Simulation summary

1. Mo in Fm-3m: DFT (PBE) (remark: doubtful: the cell is unstable against strain in DFT) elastic stiffness c11 108.6 GPa, elastic stiffness c12 307.1 GPa, elastic stiffness c44 -8.49 GPa
2. In4PAs3 in Cmm2, +3.6% biaxial strain in the (100) plane, other dimensions held: PET-OMAD-S+D3(BJ) (machine-learned potential) frequency of the lowest Γ-point optical mode (negative values denote imaginary frequencies) 51.22 1/cm
3. ILi in P63mc, -1.5% biaxial strain parallel to (0001): DFT (PBEsol) unit-cell edge length a 4.428 Å, c 7.375 Å, volumetric mass density 3.550 g cm⁻³, mean NN distance 2.726 Å, distance from iodine to the closest atom in its first coordination shell 2.726 Å, longest I–neighbour distance in the first coordination sphere 2.740 Å; vs measured: ILi (P63mc): a = 4.514, c = 7.311 Å (film, X-ray diffraction); unstrained ILi (Fm-3m): density = 4.06 g/cm³ (298 K)
4. dhcp Pd, +3% biaxial strain parallel to (0001): GFN1-xTB (tight binding) frequency of the lowest Γ-point optical mode (negative values denote imaginary frequencies) 32.10 1/cm
5. Rb6BiAs in P4/mmm, at 4.5 GPa: DFT (PBE) average volume per atom 34.3 Å³ per atom
6. ordered GaSe0.75S0.25 in P3m1, shear strain of +2.4% between the [11-20] and [0001] directions: DFT-LDA electron effective mass m* 0.14 m_0
7. Ag3Cu2NiSn2 in Pmm2, -0.75% biaxial strain parallel to (001): DFT (PBEsol) average volume per atom 15.7 Å³ per atom
8. GeN4Si2 in Pm, -3% [001] uniaxial strain, lateral dimensions fixed: DFT (PBE) direction-averaged hole mass m_h (harmonic mean) 1.178 m_0, E(ε) − E(0) 11.79 meV per atom, applied uniaxial stress (σ > 0 for tension) -10.37 GPa
9. ordered W0.25Mo0.75S2 in Imm2, +1.2% biaxial strain parallel to (010): MACE-MPA-0+D3(BJ) (machine-learned potential) average volume per atom 18.2 Å³ per atom
10. PdPtTe2 in P-3m1: PET-OMat-S (machine-learned potential) heat of formation -0.31 eV per atom
11. Se4SnW in P2/m: rev-vdW-DF2 heat of formation -0.28 eV per atom
12. Ruddlesden-Popper O4Sr2Ti, +1% biaxial strain parallel to (110): LAK average volume per atom 14.2 Å³ per atom; vs measured: unstrained O4Sr2Ti (I4/mmm): volume = 13.58 Å³/atom (diffraction)
13. C3TaTiV in P3m1: SevenNet-l3i5 (machine-learned potential) elastic stiffness c44 191.4 GPa
14. GeMg2O4 in P-3m1, uniaxially strained by -0.8% along [11-20]: DFT (PBE) electron effective mass m* 0.37 m_0
15. ε-GaTe: HSE06@PBE calculated min. direct gap 1.061 eV; vs measured: GaTe (P63/mmc): smallest direct gap = 1.45 eV (film, optical transmission)
16. marcasite P2Ru: DFT (PBEsol) calculated band-gap energy 0.46 eV; vs measured: optical gap = 0.8 eV (single crystal, 298 K, contains 0.85 wt% Sn from flux, optical absorption edge)